DFT results

CSi3(11-20) surface in P3m1, #156, 6.8 Å film; PBE; surface energy per unit area: 0.6 J m-2
hafnium titanium silicide HfTiSi4 in F222, #22, (110) facet, 8.5 Å film; AM05; density of states N(E) averaged over approximately E_F ± 0.2 eV: 0.585 states/eV per atom
alpha-GeSe in Pnma, sheet, 2 layers; optB88-vdW; calculated VBM–CBM gap: 1.0 eV; vs experimental value: GeSe (Pnma): band gap = 1.26 eV (nanostructure, 4 layers, diffuse reflectance)
aluminum antimonide (AlSb), (110)-oriented film, about 9 Å thick, with As for the outermost Sb; RPBE; electron affinity χ: 3.9 eV